Simulation summary

## monoclinic HfTa$_3$Cr$_2$C$_6$ (C2, no. 5), spins ferromagnetic
r2SCAN results
theoretical E$_{gap}$: 0.00 eV

## trigonal Sn$_2$SSe$_3$ (P3m1, no. 156), +2% biaxial strain in the (0001) plane, other dimensions held
PBE results
theoretical E$_{gap}$: 0.49 eV

## A15 Nb3Al (Pm-3n), +1% uniaxial strain along [110]
LDA results
theoretical E$_{gap}$: 0.00 eV
experiment: unstrained Nb3Al (Pm-3n): band gap 0 eV (a metal, no gap)

## tetragonal BST50 (P4/mmm, no. 123), -1.6% uniaxial strain along [110]
PBEsol results
theoretical E$_{gap}$: 1.77 eV
experiment: Ba0.5Sr0.5TiO3 (alloy, Pm-3m): optical gap 3.05 eV (film, spin-coated at 5500 rpm on Si, annealed at 850 C, Tauc plot from reflectance)

## WMoTe$_4$, 2D slab, +2.4% biaxial strain in its plane
HSE06@PBE results
theoretical E$_{gap}$: 1.33 eV

## K2NiF4-type calcium orthogermanate, at 10 GPa
HSE03 results
theoretical E$_{gap}$: 5.47 eV

## Ga$_2$SeS, 2D slab
PBE results
theoretical E$_{gap}$: 2.03 eV

## orthorhombic germanium dioxide (Pccn, no. 56)
r2SCAN0 results
theoretical E$_{gap}$: 6.46 eV
experiment: GeO2 (amorphous): optical gap 5.6 eV (absorption edge, fused glass)

## cubic LiLaHfTiO$_6$ (F$\bar{4}$3m, no. 216)
LDA results
theoretical E$_{gap}$: 2.32 eV

## cubic tin disulfide (Fd$\bar{3}$m, no. 227), -1.6% uniaxial strain along [111]
PBE results
theoretical E$_{gap}$: 1.06 eV
experiment: unstrained SnS2 (P-3m1): band gap 2.2 eV (298 K, direct)

## zinc-blende CdTe (F-43m)
SCAN results
theoretical E$_{gap}$: 0.95 eV
experiment: band gap 1.5 eV (sphalerite, at Γ)

## tetragonal Sr$_2$AgGaO$_4$ (P4/mmm, no. 123), on the lattice of Sr2AgInO4
AM05 results
theoretical E$_{gap}$: 0.57 eV

## rhombohedral PbSc$_2$ZrO$_6$ (R32, no. 155)
r2SCAN results
theoretical E$_{gap}$: 2.77 eV

## monoclinic Y$_6$InGaN$_8$ (C2/m, no. 12), +0.8% uniaxial strain along [010]
LDA results
theoretical E$_{gap}$: 0.71 eV

## tetragonal HgZn$_2$Sn$_3$P$_6$ (P$\bar{4}$m2, no. 115), +2% biaxial strain in the (110) plane, other dimensions held
PW91 results
theoretical E$_{gap}$: 0.00 eV

## trigonal CdZn$_3$S$_4$ (P3m1, no. 156)
PBE results
theoretical E$_{gap}$: 1.48 eV
experiment: Cd0.25Zn0.75S (alloy, P63mc): band gap 3.2 eV (film, optical absorption)

## tetragonal YFeSi (P4/nmm, no. 129)
WC+SOC results
theoretical E$_{gap}$: 0.00 eV

## orthorhombic TlHg$_3$O$_2$ (Pmma, no. 51)
PBE results
theoretical E$_{gap}$: 0.00 eV

## trigonal Cd$_5$SnS$_2$Se$_4$ (P3m1, no. 156), on the lattice of Cd5ZnS2Se4
r2SCAN+D3(BJ) results
theoretical E$_{gap}$: 0.89 eV

## monoclinic Zn$_2$InAl$_3$O$_8$ (Cm, no. 8), +1% uniaxial strain along [100]
PBEsol+D3(BJ) results
theoretical E$_{gap}$: 2.26 eV

## tetragonal Mg$_2$CdZnS$_4$ (P4mm, no. 99), at 4.5 GPa
PBE+D3(BJ) results
theoretical E$_{gap}$: 0.65 eV

## orthorhombic ZrSi$_2$O$_6$ (C222, no. 21)
HSE06@PBE results
theoretical E$_{gap}$: 6.78 eV

## BaSrOS (P4/mmm)
HSE06@PBE results
theoretical E$_{gap}$: 3.34 eV

## monoclinic Ag$_2$NiSn (Pm, no. 6)
WC results
theoretical E$_{gap}$: 0.00 eV